{"formula": "silver lanthanum oxide (AgLaO3)", "sg": "Pbcm", "xc": "PBE", "net magnetic moment [μB/atom]": 0.00}
{"formula": "potassium chromium sulfide (K3CrS4)", "sg": "Fmm2", "xc": "PBE", "formation energy [eV/atom]": -0.96}
{"formula": "KO", "sg": "P-62m", "xc": "PBE", "formation energy [eV/atom]": -1.02, "experimental value": "K2O2 (Cmce): formation enthalpy = -495.8 kJ/mol (298 K)"}
{"formula": "cobalt phosphoselenide", "sg": "Pca2_1", "xc": "r2SCAN+rVV10", "density [g/cm³]": 6.50, "energy above competing phases [meV/atom]": 19, "cohesive energy [eV/atom]": 4.23, "experimental value": "CoPSe (pyrite-type derivative, Pa-3): density = 6.29 g/cm³ (298 K, high-pressure modification, X-ray density)"}
{"formula": "calcium lanthanum arsenide (Ca3LaAs3)", "sg": "R3c", "xc": "r2SCAN", "net magnetic moment [μB/atom]": 0.00}
{"formula": "Ca4NiPt4Ag", "sg": "Pmmm", "xc": "r2SCAN", "volume [Å³/atom]": 20.8}
{"formula": "VBr2Cl", "sg": "Fddd", "xc": "r2SCAN", "volume [Å³/atom]": 27.5}
{"formula": "intermetallic FeZn", "sg": "P4/mmm", "xc": "PBE", "largest atomic moment [μB]": 2.42, "magnetisation [T]": 1.07, "size of the spin polarisation at Fermi level [%]": 24, "lead of parallel spins over the best other order [meV per magnetic atom]": 68}
{"formula": "ZnGe5As2", "sg": "I-42d", "case": "spin-restricted", "xc": "r2SCAN+rVV10", "density [g/cm³]": 5.34, "cohesive energy [eV/atom]": 3.62}
{"formula": "NiMn12Cl24F2", "sg": "P-3", "xc": "r2SCAN+U", "density [g/cm³]": 3.04}
{"formula": "rubidium manganese chloride (RbMnCl4)", "sg": "P4/mmm", "xc": "r2SCAN+U", "largest atomic moment [μB]": 3.88, "magnetisation [T]": 0.26, "size of the spin polarisation at Fermi level [%]": 100, "lead of parallel spins over the best other order [meV per magnetic atom]": 7}
{"formula": "intermetallic Hf2Co7", "sg": "Fmmm", "case": "double counting: fixed, kelvin: 600", "xc": "PBEsol+DMFT at 600 K with a fixed double counting, paramagnetic", "paramagnet's gap by DMFT [eV]": 0.0, "mass enhancement by DMFT": 2.0, "electronic heat capacity coefficient γ by DMFT, per formula unit [mJ/(mol K²)]": 90.5, "paramagnet's largest lasting local moment along one axis by DMFT [μB]": 0.7, "largest instantaneous local moment along one axis by DMFT [μB]": 1.55}
{"formula": "tantalum nickel telluride (Ta2NiTe3)", "sg": "C2/m", "xc": "r2SCAN+rVV10", "formation energy [eV/atom]": -0.38}
{"formula": "cesium gallium fluoride (CsGaF4)", "sg": "I4_1/amd", "xc": "HSE06", "formation energy [eV/atom]": -2.85}
{"formula": "Li2TiTeO6", "sg": "Pnn2", "xc": "HSE06", "theoretical least direct gap [eV]": 4.23, "experimental value": "band gap = 3.67 eV"}
{"formula": "zirconium aluminum silicide (Zr2AlSi2)", "sg": "Immm", "xc": "r2SCAN", "net magnetic moment [μB/atom]": 0.00}
{"formula": "intermetallic MnFeCoNi", "sg": "F-43m", "xc": "PBE", "net magnetic moment [μB/atom]": 2.19, "experimental value": "MnFeCoNi (fcc, Fm-3m): saturation moment per atom = 0.19 μB (as-cast, not at 0 K)"}
{"formula": "Cr2Fe3Ge2", "sg": "R3m", "xc": "PBE", "volume [Å³/atom]": 12.4}
{"formula": "lithium antimonide (Li6Sb)", "sg": "Immm", "xc": "PBE", "density [g/cm³]": 1.93, "energy above competing phases [meV/atom]": 109, "cohesive energy [eV/atom]": 2.02, "states at Fermi level [per eV per atom]": 0.24}
{"formula": "mercury aluminum bromide (Hg3Al2Br8)", "sg": "P-1", "xc": "r2SCAN+D4", "theoretical least direct gap [eV]": 2.68}
{"formula": "gallium monoiodide", "sg": "Cmcm", "xc": "rev-vdW-DF2", "density [g/cm³]": 5.06, "energy above competing phases [meV/atom]": -33}
{"formula": "cesium indium bismuth antimonide (CsInBiSb)", "sg": "Pc", "xc": "r2SCAN+rVV10", "volume [Å³/atom]": 42.7}
{"formula": "BaC2O4F2", "sg": "Ccce", "xc": "r2SCAN", "formation energy [eV/atom]": -2.16}
{"formula": "Fe3Sb4O6F6", "sg": "R3m", "xc": "r2SCAN+U", "net magnetic moment [μB/atom]": 0.00}
{"formula": "trigonal Na3InCl6", "sg": "P-31c", "xc": "PBE", "net magnetic moment [μB/atom]": 0.00}
{"formula": "LuRhPtSnSi", "sg": "P4/nmm", "xc": "r2SCAN", "volume [Å³/atom]": 18.3}
{"formula": "Na3Ni2SbO6", "sg": "C2/m", "xc": "r2SCAN+U", "largest atomic moment [μB]": 1.70, "magnetisation [T]": 0.00, "lead of parallel spins over the best other order [meV per magnetic atom]": -2}
{"formula": "B2 MnNi", "case": "transition: Curie", "xc": "r2SCAN linear response", "mean-field Curie temperature by linear response [K]": 1154, "Curie-Weiss temperature by linear response [K]": 1154, "magnon bandwidth by linear response [meV]": 151, "spin-wave stiffness by linear response [meV Å²]": 382}
{"formula": "MgCd(SeO3)2", "sg": "P21/c", "xc": "G0W0 with spin-orbit coupling", "theoretical band gap [eV]": 6.08}
{"formula": "gallium phosphate", "sg": "I-4", "xc": "r2SCAN", "formation energy [eV/atom]": -2.31, "experimental value": "GaPO4 (trigonal, P3121): formation enthalpy = -2.441 eV/atom"}
{"formula": "Ba3Bi2CrO3", "sg": "P-6m2", "xc": "r2SCAN", "formation energy [eV/atom]": -1.97}
{"formula": "europium gallium tantalum oxide (Eu2GaTaO6)", "sg": "P2_1/c", "xc": "PBE", "theoretical least direct gap [eV]": 0.46}